Computed values

At the PBEsol level, Mn₃BiO₈ (R3̄m) shows a mean atomic volume of 13 A^3/atom.

According to Stillinger-Weber (force field), ordered ZnS₀.₈₇₅Se₀.₁₂₅ (P3m1) has a mean atomic volume of 20 A^3/atom.

At the PBE level, ordered Sr₃Si₀.₅Ge₀.₅O (Pmma) (+2.4% biaxial strain parallel to (001)) shows a mean atomic volume of 27 A^3/atom.

At the SevenNet-0 (machine-learned potential) level, BaSrDyNbO₆ (F4̄3m) shows a mean atomic volume of 15 A^3/atom.

At the SevenNet-l3i5 (machine-learned potential) level, BiNbN₂Cl₂ (Cmmm) shows a mean atomic volume of 19 A^3/atom.

At the PBEsol level, GeSiO4 (P21) shows a mean atomic volume of 15 A^3/atom.

At the rVV10 level, GeSiCSn (P3m1) shows a mean atomic volume of 19 A^3/atom.

At the LDA level, hexagonal close-packed Os (+1% biaxial strain parallel to (112̄0)) shows a mean atomic volume of 14 A^3/atom. When unstrained Os (P63/mmc) is measured, the volume is 13.98 Å³/atom (diffraction).

According to PBEsol, ordered Ta₀.₂₅Nb₀.₇₅P (C2) (uniaxial [100] strain of -1%) has a mean atomic volume of 15 A^3/atom.

At the PET-OMat-S (machine-learned potential) level, Co2NiSi6 (I4/mmm) (-1.2% biaxial strain in the (001) plane) shows a mean atomic volume of 13 A^3/atom.

At the PBE level, Mg6CdZnO8 (P4/mmm) (+1.5% biaxial strain in the (001) plane) shows a mean atomic volume of 11 A^3/atom.

At the r²SCAN level, NiAs-type VS (P63/mmc) shows a mean atomic volume of 13 A^3/atom. As measured, VS (P63/mmc) has a volume of 14.21 Å³/atom (diffraction).

At the PET-OMat-S (machine-learned potential) level, GeSi₂ (P3̄m1) shows a mean atomic volume of 21 A^3/atom.

According to PBE, Pd4Sn3Si (R3) has a mean atomic volume of 18 A^3/atom.

At the PBEsol level, TiTa3Mo4 (Cmm2) shows a mean atomic volume of 16 A^3/atom.

According to PBEsol, low-cristobalite AlPO₄ has a mean atomic volume of 15 A^3/atom. Experiment gives AlPO4 (P3121) a volume of 12.86 Å³/atom (diffraction).

According to PET-OMat-S (machine-learned potential), cubic Cu₂Te (P = 3 GPa) has a mean atomic volume of 19 A^3/atom.

According to r²SCAN, Pt6Si5 (P21/m) (-2% uniaxial strain along [010]) has a mean atomic volume of 15 A^3/atom.

At the SevenNet-l3i5 (machine-learned potential) level, LaPtCdCu (F4̄3m) shows a mean atomic volume of 21 A^3/atom.

According to SevenNet-0 (machine-learned potential), GeSi2O6 (C222) (at 3 GPa) has a mean atomic volume of 15 A^3/atom.

At the PET-MAD-S 1.6 (machine-learned potential) level, Nb5P6 (P63/mcm) (-0.75% biaxial strain in the (0001) plane) shows a mean atomic volume of 17 A^3/atom.

At the PET-OMat-S (machine-learned potential) level, Al₆P₅As (P3m1) shows a mean atomic volume of 21 A^3/atom.

At the PBEsol level, Pb2O3 (Cmcm) (+2% uniaxial strain along [100]) shows a mean atomic volume of 15 A^3/atom. In experiments on unstrained Pb2O3 (P21/c), the volume is 15.28 Å³/atom (diffraction).

At the CHGNet 0.3.0 (machine-learned potential) level, PtVSi (P63/mmc) (+1.5% biaxial strain in the (0001) plane) shows a mean atomic volume of 14 A^3/atom.

According to PET-OMat-S (machine-learned potential), LiMg6MnO8 (P4/mmm) (+1% biaxial strain in the (100) plane) has a mean atomic volume of 10 A^3/atom.

At the LDA level, B2 ScAl (Pm3̄m) (-2.4% biaxial strain parallel to (001)) shows a mean atomic volume of 18 A^3/atom.

At the PBE level, In₂Te₅ (I4/m) shows a mean atomic volume of 38 A^3/atom. When In2Te5 (C2/c) is measured, the volume is 35.19 Å³/atom (diffraction).

According to r²SCAN+D3(BJ)-ATM, Li13Sn5 (P-3m1) (at 9 GPa) has a mean atomic volume of 14 A^3/atom. Experimentally, Li13Sn5 (P-3m1) at ambient pressure has a volume of 18.20 Å³/atom (diffraction).

At the AM05 level, β-Si₃N₄ (P63 before optimization) shows a mean atomic volume of 11 A^3/atom. Measurements on it find a volume of 10.40 Å³/atom (295 K, diffraction).

According to PBE, rock-salt TaC (Fm-3m) has a mean atomic volume of 11 A^3/atom. Experiment gives it a volume of 11.04 Å³/atom (diffraction).

According to PET-OMAD-S (machine-learned potential), CdTe has a mean atomic volume of 34 A^3/atom. When it is measured, the volume is 34.01 Å³/atom (diffraction).

At the PET-OMat-S (machine-learned potential) level, CuAl3 (P4/mmm) shows a mean atomic volume of 15 A^3/atom.